First-principles data

formula, space group, system, experiment, method, average volume per atom [Å3/atom]
Se, "C2/m, no. 12", pressurized to 4.5 GPa, "Se (P21/c) at ambient pressure: volume 28.47 Å³/atom (173 K, diffraction)", DFT-PBEsol, 20.6
magnesium tungsten oxide (MgWO₄), "Cmcm, no. 63", -, MgWO4 (P2/c): volume 11.00 Å³/atom (diffraction), DFT-PBEsol, 13.3